At the DFT (PBEsol) level, OsO2 in P42/mnm (-4.5% biaxial strain in the (110) plane) shows a lattice constant a of 4.416 Å, a lattice constant c of 3.038 Å, a density of 12.49 g/cm³, a mean distance to the nearest neighbour of 1.898 Å, a shortest distance from Os to its first shell of neighbours of 1.854 Å and a longest distance from Os to its first shell of neighbours of 1.983 Å. In experiments on unstrained OsO2 (rutile, P42/mnm), the density is 11.44 g/cm³ (X-ray density). In experiments on unstrained OsO2 (tetragonal, P42/mnm), a = 4.51, c = 3.19 Å. According to WC, tetragonal AlNiAgTi in P4mm (remark: doubtful) has a net moment of 0.13 μB per atom. According to DFT (PBEsol), delta′-niobium nitride ((0001)-plane biaxial strain: -2%) (remark: without LO-TO splitting) has a top optical phonon of 683 cm⁻¹. According to DFT (r2SCAN), ZrWTi2Ge4 in I-4m2 has a theoretical band gap of 0.00 eV. According to DFT (PBEsol), hexagonal ordered Sc0.75Al0.25N in P-6m2 has a density of 3.637 g/cm³, a mean distance to the nearest neighbour of 2.092 Å, a lattice constant a of 3.626 Å, a lattice constant c of 8.738 Å and a mean distance from the Sc site to its 4 nearest neighbours of 2.112 Å. At the DFT (PBE) level, hexagonal close-packed yttrium (remark: without LO-TO splitting) shows a top optical phonon of 152 cm⁻¹. At the DFT (r2SCAN) level, inverse perovskite AlSc3C shows an energy of formation of -0.74 eV per atom. According to PET-OMat-S (machine-learned potential), MgZn2SSe2 in I-4m2 has an elastic constant C44 of 29.86 GPa, a Poisson's ratio (Hill average) of 0.314, a longitudinal speed of sound in a polycrystal of 4.614 km/s, a transverse speed of sound in a polycrystal of 2.403 km/s and an elastic Debye temperature of 279.6 K. According to DFT (PBEsol), cubic BeTe (beryllium telluride) in F-43m has a lattice constant a of 5.612 Å, a density of 5.134 g/cm³ and a mean distance to the nearest neighbour of 2.430 Å. Experiment gives BeTe (F-43m) a = 5.626 Å (sphalerite, 298 K) and a density of 5.09 g/cm³ (zincblende, calculated (X-ray) density). According to MS2, 4H-ZnS in P63mc (started as P63mc) has a volume of 19.6 Å³ per atom. In the lab, ZnS (P63mc) shows a volume of 19.81 Å³/atom (4-layer polytype, diffraction). According to RPBE, tetragonal Pt2Si (diplatinum silicide) in I4/mmm has a volume of 16.0 Å³ per atom. When Pt2Si (I4/mmm) is measured, the volume is 15.49 Å³/atom (diffraction). At the DFT (PBEsol) level, tetragonal Rh2CaP2 in I4/mmm shows a resistivity at 300 K of 55.3 μΩ cm. According to DFT (PBEsol), B2 cobalt aluminide (under uniaxial strain of +1% in the [001] direction) has a resistivity times mean free path, ρλ (along c) of 15.10 10⁻¹⁶ Ω m², an energy relative to the unstrained cell of 0.876 meV/atom and a uniaxial stress, positive in tension of 2.246 GPa. At the PBE0@PBE level, cubic C (carbon) in Fd-3m (under uniaxial strain of +0.8% in the [001] direction) shows a theoretical band gap of 5.78 eV. Experimentally, unstrained C (diamond, Fd-3m) has a band gap of 5.45 eV. According to DFT (r2SCAN), tetragonal Ti2HfN3 in I4/mmm has a bulk modulus of 278 GPa. According to DFT (PBEsol), tetragonal AlGa2PAs2 in I-4m2 (remark: without LO-TO splitting) has a top optical phonon of 387 cm⁻¹. At the DFT (LDA) level, cubic TiSi2 (titanium disilicide) in Fm-3m shows a volume of 16.5 Å³ per atom. Measurements on TiSi2 (Fddd) find a volume of 14.14 Å³/atom (diffraction). At the DFT (PBEsol) level, CaRu2P2 in I4/mmm (on the lattice of LaRu2P2) shows a resistivity times mean free path, ρλ (along c) of 15.21 10⁻¹⁶ Ω m². At the DFT (PBEsol) level, antifluorite sodium telluride shows a volume of 31.8 Å³ per atom. Measurements on it find a volume of 32.42 Å³/atom (diffraction). At the PET-OMAD-S (machine-learned potential) level, PbSiGe2 in P-4m2 (remark: without LO-TO splitting) shows a top optical phonon of 346 cm⁻¹. According to DFT (PBEsol), hexagonal Al3Ir in P63/mmc ((0001)-plane biaxial strain: -1.5%) has a density of states within about 0.2 eV of the Fermi level of 0.236 states/eV per atom, an energy relative to the unstrained cell of 9.637 meV/atom and a mean in-plane stress, positive in tension of -7.013 GPa. At the revPBE level, B2 ScAg in Pm-3m (at 10 GPa) shows a volume of 18.7 Å³ per atom. Measurements on ScAg (Pm-3m) at ambient pressure find a volume of 19.86 Å³/atom (diffraction). According to MACE-MPA-0 (machine-learned potential), beta-gallium oxide in C2/m has a volume of 10.9 Å³ per atom. Experimentally, Ga2O3 (C2/m) has a volume of 10.44 Å³/atom (273 K, diffraction). At the DFT (PBEsol) level, tetragonal Al3Ag in I4/mmm shows a resistivity at 300 K of 6.4 μΩ cm. At the DFT (PBEsol) level, AlBP2 in P3m1 (-1.5% uniaxial strain along [1-100]) shows a mean transverse strain of 0.267 %. At the DFT (PBEsol) level, tetragonal ordered ZnS0.5Se0.5 in P-4m2 ((001)-plane biaxial strain: +3%) shows a strain normal to the (001) plane of -3.724 %. At the GW (G0W0 from PBE) level, tetragonal ordered AlAs0.5Sb0.5 in P-4m2 shows a theoretical smallest direct gap of 1.305 eV. According to DFT (PBEsol), trigonal ZnSiN2 (zinc silicon nitride) in P3m1 (remark: doubtful) has a static permittivity of 10.5. At the DFT (PBEsol) level, rhombohedral In2NP in R3m (remark: without LO-TO splitting) shows a top optical phonon of 485 cm⁻¹. According to DFT (PBEsol), niccolite (nickel arsenide) (under uniaxial strain of -0.75% in the [0001] direction) has a resistivity times mean free path, ρλ (in the basal plane) of 8.041 10⁻¹⁶ Ω m², a resistivity times mean free path, ρλ (along c) of 7.644 10⁻¹⁶ Ω m², an energy relative to the unstrained cell of 0.435 meV/atom and a uniaxial stress, positive in tension of -1.308 GPa. According to PET-OMAD-S (machine-learned potential), trigonal VNbSi in P3m1 has a lowest optical phonon at the zone centre (negative if imaginary) of 192.3 cm⁻¹. According to DFT (PBE), hexagonal ordered Mg0.25Zn0.75 in P63/mmc (remark: doubtful: it includes the strain energy of another functional's geometry) has an energy of mixing from Zn and Mg in the P63/mmc structure of -37.74 meV/atom.